PET-OMat-S (machine-learned potential) gives As3CuGe2 in Imm2 a modulus of rigidity (Hill average) of 28.31 GPa, a VRH-averaged elastic modulus E of 73.63 GPa, a VRH Poisson's ratio of 0.300, a polycrystalline longitudinal sound velocity of 4.355 km/s, a polycrystalline transverse sound velocity of 2.326 km/s and a θD from the mean sound velocity of 272.3 K. DFT-r2SCAN gives Li4MnO12P3V in P1 a modulus of rigidity (Hill average) of 43.48 GPa, a VRH-averaged elastic modulus E of 112.2 GPa, a largest local spin magnetic moment μ_spin of 4.367 μ_B, a VRH Poisson's ratio of 0.290, a polycrystalline longitudinal sound velocity of 7.035 km/s and a polycrystalline transverse sound velocity of 3.827 km/s. DFT-r2SCAN predicts that AlNaSe2 in I4/mcm has a modulus of rigidity (Hill average) of 13.66 GPa, a VRH-averaged elastic modulus E of 35.92 GPa, a second-order elastic constant C11 of 37.67 GPa, a second-order elastic constant C12 of 33.03 GPa and a second-order elastic constant C13 of 11.27 GPa. SevenNet-0 (machine-learned potential) gives Cs2LuS4Sc in R-3m a modulus of rigidity (Hill average) of 23.57 GPa, a VRH-averaged elastic modulus E of 59.85 GPa, a second-order elastic constant C11 of 76.36 GPa, a second-order elastic constant C12 of 26.01 GPa, a second-order elastic constant C13 of 24.44 GPa and a second-order elastic constant C33 of 87.46 GPa. PET-OMat-S (machine-learned potential) gives LaRh2ScTe2 in P-4m2 a modulus of rigidity (Hill average) of 40.18 GPa, a VRH-averaged elastic modulus E of 105.2 GPa, a second-order elastic constant C11 of 150.6 GPa, a second-order elastic constant C12 of 69.00 GPa, a second-order elastic constant C13 of 57.24 GPa and a second-order elastic constant C33 of 160.9 GPa. PET-MAD-S 1.6 (machine-learned potential) predicts that BaClS in C2/m has a modulus of rigidity (Hill average) of 8.75 GPa, a VRH-averaged elastic modulus E of 23.37 GPa, a VRH Poisson's ratio of 0.335, a polycrystalline longitudinal sound velocity of 3.042 km/s, a polycrystalline transverse sound velocity of 1.514 km/s and a θD from the mean sound velocity of 163.3 K. DFT-PBEsol gives CdCu2GeS3Se in Cm a modulus of rigidity (Hill average) of 28.06 GPa, a VRH-averaged elastic modulus E of 75.00 GPa, a VRH Poisson's ratio of 0.337, a polycrystalline longitudinal sound velocity of 4.758 km/s and a polycrystalline transverse sound velocity of 2.362 km/s. DFT-PBEsol predicts that GaIn4N5 in I-4 has a modulus of rigidity (Hill average) of 60.17 GPa, a VRH-averaged elastic modulus E of 158.5 GPa, a second-order elastic constant C11 of 208.7 GPa, a second-order elastic constant C12 of 101.4 GPa, a second-order elastic constant C13 of 122.1 GPa and a second-order elastic constant C33 of 189.1 GPa. PET-MAD-S 1.6 (machine-learned potential) gives W2Zr3 in I4/mmm (cell parameters taken from Ta3W2) a modulus of rigidity (Hill average) of 17.75 GPa, a VRH-averaged elastic modulus E of 51.70 GPa, a second-order elastic constant C11 of 204.8 GPa, a second-order elastic constant C12 of 196.1 GPa, a second-order elastic constant C13 of 193.7 GPa and a second-order elastic constant C33 of 200.9 GPa. PET-OMat-S (machine-learned potential) predicts that Hg2SeTe3Zn2 in P3m1 has a modulus of rigidity (Hill average) of 16.69 GPa, a VRH-averaged elastic modulus E of 43.84 GPa, a second-order elastic constant C11 of 62.23 GPa, a second-order elastic constant C12 of 31.86 GPa, a second-order elastic constant C13 of 21.73 GPa and a second-order elastic constant C33 of 77.87 GPa. PET-OMat-S (machine-learned potential) predicts that CrGa3 in I4/mmm (remark: not the ground state) has a modulus of rigidity (Hill average) of 30.47 GPa, a VRH-averaged elastic modulus E of 80.60 GPa, a second-order elastic constant C11 of 133.8 GPa, a second-order elastic constant C12 of 53.89 GPa, a second-order elastic constant C13 of 49.01 GPa and a second-order elastic constant C33 of 112.5 GPa. SevenNet-0 (machine-learned potential) gives Cd7MgSeTe7 in Pmm2 a modulus of rigidity (Hill average) of 10.42 GPa, a VRH-averaged elastic modulus E of 28.44 GPa, a VRH Poisson's ratio of 0.365, a polycrystalline longitudinal sound velocity of 3.054 km/s, a polycrystalline transverse sound velocity of 1.407 km/s and a θD from the mean sound velocity of 144.0 K. BEEF-vdW predicts that BaHgPbSr in F-43m has a modulus of rigidity (Hill average) of 17.20 GPa, a VRH-averaged elastic modulus E of 41.70 GPa, a second-order elastic constant C11 of 46.90 GPa, a second-order elastic constant C12 of 12.80 GPa, a second-order elastic constant C44 of 17.29 GPa and a VRH Poisson's ratio of 0.212. PET-OMat-S (machine-learned potential) predicts that Al2CoFeMn2Ni2 in P-4m2 (cell parameters taken from Mn2FeIr2CoAl2) has a modulus of rigidity (Hill average) of 70.07 GPa, a VRH-averaged elastic modulus E of 173.7 GPa, a second-order elastic constant C11 of 226.3 GPa, a second-order elastic constant C12 of 22.64 GPa, a second-order elastic constant C13 of 84.59 GPa and a second-order elastic constant C33 of 164.7 GPa. PET-OMAD-S (machine-learned potential) gives As6BGa2In3 in P3m1 a modulus of rigidity (Hill average) of 28.02 GPa, a VRH-averaged elastic modulus E of 72.94 GPa, a second-order elastic constant C11 of 95.82 GPa, a second-order elastic constant C12 of 42.67 GPa, a second-order elastic constant C13 of 36.84 GPa and a second-order elastic constant C33 of 131.3 GPa. SevenNet-l3i5 (machine-learned potential) predicts that SrLa2RuO6 in R-3 has a modulus of rigidity (Hill average) of 31.97 GPa, a VRH-averaged elastic modulus E of 84.71 GPa, a second-order elastic constant C11 of 171.8 GPa, a second-order elastic constant C12 of 75.55 GPa, a second-order elastic constant C13 of 39.59 GPa and a second-order elastic constant C33 of 106.8 GPa. SevenNet-0 (machine-learned potential) gives Cs3FH2 in Cmcm a modulus of rigidity (Hill average) of 8.03 GPa, a VRH-averaged elastic modulus E of 18.85 GPa, a max. Γ phonon freq. (computed cell) of 556.0 cm⁻¹, an energy relative to the ordered I4/mmm structure of 7.693 meV/atom, a VRH Poisson's ratio of 0.174 and a polycrystalline longitudinal sound velocity of 2.375 km/s. Measurements on unstrained NbB2 (P6/mmm) find a Young's modulus of 539 GPa (powder). PET-OMAD-S (machine-learned potential) predicts that NbB2 (niobium diboride) in P6_3/mmc (cell parameters taken from WB2) has a modulus of rigidity (Hill average) of 236.5 GPa, a VRH-averaged elastic modulus E of 574.5 GPa, a second-order elastic constant C11 of 593.4 GPa, a second-order elastic constant C12 of 143.1 GPa, a second-order elastic constant C13 of 203.4 GPa and a second-order elastic constant C33 of 773.2 GPa. SevenNet-l3i5 (machine-learned potential) predicts that Sr2BiAsO2Te3 in Cm has a modulus of rigidity (Hill average) of 14.50 GPa, a VRH-averaged elastic modulus E of 35.94 GPa, a VRH Poisson's ratio of 0.239, a polycrystalline longitudinal sound velocity of 2.695 km/s, a polycrystalline transverse sound velocity of 1.577 km/s and a θD from the mean sound velocity of 172.2 K. When GeO2 (amorphous, glass) is measured, the Young's modulus is 43.3 GPa. When GeO2 (amorphous, vitreous) is measured, the shear modulus is 18.1 GPa (298 K). DFT-PBEsol predicts that alpha-cristobalite germanium oxide in P4_12_12 has a modulus of rigidity (Hill average) of 23.44 GPa, a VRH-averaged elastic modulus E of 49.27 GPa, a second-order elastic constant C11 of 42.13 GPa, a second-order elastic constant C12 of 1.92 GPa and a second-order elastic constant C13 of 9.04 GPa. DFT-r2SCAN gives HfO6SrTe in P312 a modulus of rigidity (Hill average) of 47.11 GPa, a VRH-averaged elastic modulus E of 122.0 GPa, a second-order elastic constant C11 of 230.8 GPa, a second-order elastic constant C12 of 114.6 GPa and a second-order elastic constant C13 of 53.35 GPa. PET-OMat-S (machine-learned potential) predicts that Al5Cu4Ru in P4/mmm has a modulus of rigidity (Hill average) of 52.39 GPa, a VRH-averaged elastic modulus E of 138.9 GPa, a second-order elastic constant C11 of 166.2 GPa, a second-order elastic constant C12 of 112.7 GPa, a second-order elastic constant C13 of 112.4 GPa and a second-order elastic constant C33 of 186.2 GPa. PET-MAD-S 1.6 (machine-learned potential) gives BeMg4Te5 in I-4 a modulus of rigidity (Hill average) of 16.01 GPa, a VRH-averaged elastic modulus E of 42.17 GPa, a second-order elastic constant C11 of 56.01 GPa, a second-order elastic constant C12 of 26.81 GPa, a second-order elastic constant C13 of 31.98 GPa and a second-order elastic constant C33 of 51.45 GPa. SevenNet-l3i5 (machine-learned potential) predicts that Ir2Te in P6_3/mmc (cell parameters taken from Pt2Te) has a modulus of rigidity (Hill average) of 35.26 GPa, a VRH-averaged elastic modulus E of 98.60 GPa, a second-order elastic constant C11 of 196.9 GPa, a second-order elastic constant C12 of 129.2 GPa, a second-order elastic constant C13 of 146.7 GPa and a second-order elastic constant C33 of 228.2 GPa. GFN1-xTB (tight binding) predicts that In5P3As2 in C2 has a modulus of rigidity (Hill average) of 20.74 GPa, a VRH-averaged elastic modulus E of 55.90 GPa, a VRH Poisson's ratio of 0.348, a Vickers hardness HV from an empirical formula of 3.131 GPa, a polycrystalline longitudinal sound velocity of 4.215 km/s and a polycrystalline transverse sound velocity of 2.035 km/s. In experiments on Co0.4Ni0.6 (alloy, Fm-3m), the Young's modulus is 199.07 GPa (film, electrodeposited). PET-OMat-S (machine-learned potential) gives Ni3Co2 in Cmmm (on the lattice of Rh3Co2) a modulus of rigidity (Hill average) of 36.24 GPa, a VRH-averaged elastic modulus E of 93.66 GPa, a VRH Poisson's ratio of 0.292, a polycrystalline longitudinal sound velocity of 4.055 km/s, a polycrystalline transverse sound velocity of 2.197 km/s and a θD from the mean sound velocity of 310.4 K. PET-OMat-S (machine-learned potential) gives BaMgAgGa2 in F222 a modulus of rigidity (Hill average) of 16.86 GPa, a VRH-averaged elastic modulus E of 44.39 GPa, a VRH Poisson's ratio of 0.317, a polycrystalline longitudinal sound velocity of 3.407 km/s, a polycrystalline transverse sound velocity of 1.765 km/s and a θD from the mean sound velocity of 200.9 K. PET-OMat-S (machine-learned potential) predicts that SrCoF6 in R-3m has a modulus of rigidity (Hill average) of 15.48 GPa, a VRH-averaged elastic modulus E of 42.13 GPa, a second-order elastic constant C11 of 58.88 GPa, a second-order elastic constant C12 of 43.85 GPa, a second-order elastic constant C13 of 34.09 GPa and a second-order elastic constant C33 of 127.3 GPa. DFT-HSE06 gives CaI2 in Pnma a modulus of rigidity (Hill average) of 6.05 GPa, a VRH-averaged elastic modulus E of 15.20 GPa, a VRH Poisson's ratio of 0.256, a polycrystalline longitudinal sound velocity of 2.217 km/s, a polycrystalline transverse sound velocity of 1.270 km/s and a θD from the mean sound velocity of 119.6 K. PET-OMAD-S (machine-learned potential) gives AlBGa3Sb5 in R3m a modulus of rigidity (Hill average) of 28.84 GPa, a VRH-averaged elastic modulus E of 73.67 GPa, a second-order elastic constant C11 of 95.03 GPa, a second-order elastic constant C12 of 34.92 GPa, a second-order elastic constant C13 of 30.77 GPa and a second-order elastic constant C33 of 114.5 GPa. MACE-MPA-0 (machine-learned potential) gives BiK5O5 in C2/m a modulus of rigidity (Hill average) of 20.01 GPa, a VRH-averaged elastic modulus E of 49.80 GPa, a VRH Poisson's ratio of 0.245, a polycrystalline longitudinal sound velocity of 4.039 km/s, a polycrystalline transverse sound velocity of 2.348 km/s and a θD from the mean sound velocity of 285.0 K. MACE-MPA-0 (machine-learned potential) gives Hf4Zr2InBi2 in Amm2 a modulus of rigidity (Hill average) of 38.65 GPa, a VRH-averaged elastic modulus E of 103.2 GPa, a VRH Poisson's ratio of 0.335, a polycrystalline longitudinal sound velocity of 3.685 km/s, a polycrystalline transverse sound velocity of 1.837 km/s and a θD from the mean sound velocity of 215.7 K.